Calculated properties

SrSnS2 (P4/mmm), at the lattice parameters of CaSnS2 / optB88-vdW (remark: without LO-TO splitting) / maximum zone-center phonon frequency (no LO-TO splitting) 273 cm^-1
Ti4ZnCoN2 (Amm2) / DFT-r2SCAN / mean bond length at the Co site for 2-fold coordination 2.450 Å
calcium indate (CaIn2O4) (Fd-3m) / DFT-HSE06 / computed Eg (direct) 3.581 eV; vs experiment: CaIn2O4 (orthorhombic, Pnma): band gap 3.88 eV (powder, diffuse reflectance)
HfSnS2Te2 (P3m1) / rVV10 / mass density 6.128 g/cm³ / mean nearest-neighbour distance 2.797 Å / lattice parameter a 3.715 Å / c-axis lattice parameter 13.98 Å / mean distance d_avg of the 6 nearest atoms from the Sn site 3.040 Å
Ta2Ag (P4/nmm), at the lattice parameters of Ta2Pd / HISS+SOC / computed bandgap 0.00 eV
NaMgVO4 (Cmcm) / Hartree-Fock / computed bandgap 14.19 eV
Mg3HfTi2N6 (C2/m) / MACE-MPA-0 (machine-learned potential) / mean atomic volume 10.4 Å3/atom
CsTl2I3 (P-3m1) / PBEsol0 / lowest zone-center optical phonon frequency (negative if imaginary) 29.12 cm^-1
FrKBr2 (R-3m) / HSE12 / mean atomic volume 44.1 Å3/atom
Ti3PtS3Se5 (P3m1) / vdW-DF2 / density of states N(E) averaged over approximately EF ± 0.4 eV 0.412 states/eV per atom
cubic BAs (F-43m), +1% uniaxial strain along [001] / DFT-PBEsol (remark: without LO-TO splitting) / maximum zone-center phonon frequency (no LO-TO splitting) 689 cm^-1; vs experiment: unstrained BAs (zinc blende, F-43m): highest zone-centre phonon 698 cm⁻¹ (single crystal, 294 K, Raman spectroscopy)
Ca2BaTe3 (P-3m1) / DFT (LDA) / directionally averaged hole effective mass (harmonic mean) 0.309 m0